First-principles data

Q: What does DFT (PBE) give for SrCoGa (space group Pbcm)?
A: The highest spin magnetic moment among all atomic sites is 0.100 μ_B.

Q: What does rSCAN give for Co3Sn2S2 (space group R-3m) (spins ferromagnetic)?
A: The highest spin magnetic moment among all atomic sites is 1.055 μ_B.
Experiment gives Co3Sn2S2 (rhombohedral shandite, R-3m) an ordered moment of 0.28 μB (single crystal, for Co, 8 K, elastic neutron scattering).

Task: estimate the r2SCAN meta-GGA result for wolframite-type MnWO4 (↑↓↑↓ spin stacking of (001) planes).
Answer: highest spin magnetic moment among all atomic sites 4.383 μ_B
In experiments on MnWO4 (P2/c), the ordered moment is 4.42 μB (for Mn).

Task: estimate the DFT (PBE) result for CdMnTe2 (space group #156) (under 1.5 GPa pressure).
Answer: highest spin magnetic moment among all atomic sites 4.882 μ_B

Task: estimate the PBE+U result for Y2NiBiO7 (space group #74).
Answer: highest spin magnetic moment among all atomic sites 1.500 μ_B

Q: What does PBE+U give for NaYCr3O8 (space group #156)?
A: The highest spin magnetic moment among all atomic sites is 2.270 μ_B.

Q: What does r2SCAN+rVV10 give for MnSbTe3 (space group #12)?
A: The highest spin magnetic moment among all atomic sites is 3.459 μ_B.

Task: estimate the DFT (PBE) result for Cu2CoSnSe4 (space group #5) (+1% (001) biaxial strain).
Answer: highest spin magnetic moment among all atomic sites 2.057 μ_B, total energy per atom referenced to zero strain 1.390 meV atom⁻¹ and mean biaxial stress (tension positive) 1.008 GPa

Task: estimate the r2SCAN meta-GGA result for NaV2O4 (space group #227).
Answer: highest spin magnetic moment among all atomic sites 1.479 μ_B

Task: estimate the PBE+U result for CrVO3 (space group #155) (-1% (0001) biaxial strain) (remark: doubtful: the run may have ended in a false, metastable or unconverged electronic or spin state).
Answer: highest spin magnetic moment among all atomic sites 2.769 μ_B

Q: What does DFT (PBE) give for GdNiSb (space group #216)?
A: The highest spin magnetic moment among all atomic sites is 6.960 μ_B.

Q: What does r2SCAN meta-GGA give for H4MnO2Br2 (space group C2/m) (+1% uniaxial strain along [010]) (remark: not the ground state)?
A: The highest spin magnetic moment among all atomic sites is 4.544 μ_B, the total energy per atom referenced to zero strain is 0.059 meV atom⁻¹ and the uniaxial tensile stress (negative in compression) is 0.221 GPa.